Computed values

| Formula | Space group | Case | Theory | Remark | Result | measured |
|---|---|---|---|---|---|---|
| Ta6V6PdPt3 | R3 | - | DFT-PBEsol | - | computed band gap E_g 0.00 eV | - |
| C15 ZrMo2 | - | - | DFT (LDA) | - | lowest zone-center optical phonon frequency (negative if imaginary) 170.9 cm^-1 | - |
| Mg2MnSe3 | Imm2 | - | DFT-PBEsol | - | lattice constant a 4.180 Å; b lattice parameter 12.47 Å; unit cell dimension c 5.871 Å; calculated density 3.694 g/cc; mean nearest-neighbor separation 2.525 Å; shortest Mn nearest-neighbour distance 2.498 Å | - |
| InAl2B2BiSb4 | Imm2 | strained +2.25% in shear between [001] and [100] | DFT-r2SCAN | - | DOS near E_F (about ±0.2 eV) 0.063 states/eV per atom; elastic strain energy 1.694 meV per atom; τ_shear 0.956 GPa | - |
| HfMo5 | Cmmm | - | DFT-HSE06 | - | average volume per atom 16.2 Å^3/atom | - |
| Zn5SeTe4 | I-4m2 | - | SevenNet-l3i5 (machine-learned potential) | without LO-TO splitting | top zone-centre optical mode 191 cm^-1 | - |
| AgBC4N4 | P-43m | -0.8% uniaxial strain along [001] | DFT-r2SCAN | - | average volume per atom 18.9 Å^3/atom | - |
| Nb2Pt3S4Se6 | P3m1 | - | r2SCAN+D3(BJ) | - | DOS near E_F (about ±0.4 eV) 0.341 states/eV per atom | - |
| Mn4Pt2LiCu | C222 | - | DFT-r2SCAN | - | computed band gap E_g 0.00 eV | - |
| Ta3Ag | Cmmm | external pressure of 8 GPa | DFT-HSE06 | - | computed band gap E_g 0.00 eV | - |
| Fe2Co3MnNi2 | Cmmm | - | HISS | not the ground state | DOS near E_F (about ±0.2 eV) 0.287 states/eV per atom; spin polarization P close to the Fermi level -34.26 %; maximum atom-resolved spin moment 3.784 μ_B | - |
| CoFe3Ni4 | P4/mmm | - | EAM (force field) | - | lowest zone-center optical phonon frequency (negative if imaginary) 80.01 cm^-1 | - |
| C20H8S2 | P21/c | external pressure of 4.5 GPa | SCC-DFTB+LJ (tight binding) | - | conduction-band effective mass 5.06 m_0 | - |
| CaMg3La2Ni4 | C222 | in the CaMg3La2Pt4 lattice | DFT-HSE06 | - | computed band gap E_g 0.00 eV | - |
| Gd3In5O12 | Ia-3d | - | HSE12s | - | computed band gap E_g 3.66 eV | - |
| cubic perovskite CsZnF3 | - | - | DFT-HSE06 | doubtful | harmonic average of the effective mass of holes over crystal directions 1.357 m_0 | - |
| TaIr | Pm-3m | - | DFT-PBEsol | - | DOS near E_F (about ±0.2 eV) 1.284 states/eV per atom; avg. Fermi velocity v_F 4.881 10⁵ m/s | - |
| Pd2InSn | Pmmm | - | r2SCAN-L | doubtful: it includes the strain energy of another functional's geometry | formation enthalpy -0.28 eV per atom | - |
| BaSr2CaMg4Co4Sn8 | I4/mmm | - | DFT-PBEsol | without LO-TO splitting | top zone-centre optical mode 357 cm^-1 | - |
| Ti2Ni2SiGe | P21/m | external pressure of 8 GPa | DFT-r2SCAN | - | average volume per atom 12.8 Å^3/atom | - |
| Ti3Cu4 | I4/mmm | - | DFT-r2SCAN | - | formation enthalpy -0.14 eV per atom | formation enthalpy -68 kJ/mol (calorimetry) |
| MnRh5 | Cmmm | - | DFT-r2SCAN | - | DOS near E_F (about ±0.2 eV) 1.095 states/eV per atom; spin polarization P close to the Fermi level 24.85 %; maximum atom-resolved spin moment 3.706 μ_B | - |
| SiO2 | P1 | +1% uniaxial strain along [100] | DFT-HSE06 | doubtful | harmonic average of the effective mass of holes over crystal directions 4.400 m_0 | - |
| Li3MgRh4Zn4 | Cm | - | DFT (LDA) | - | DOS near E_F (about ±0.4 eV) 0.483 states/eV per atom | - |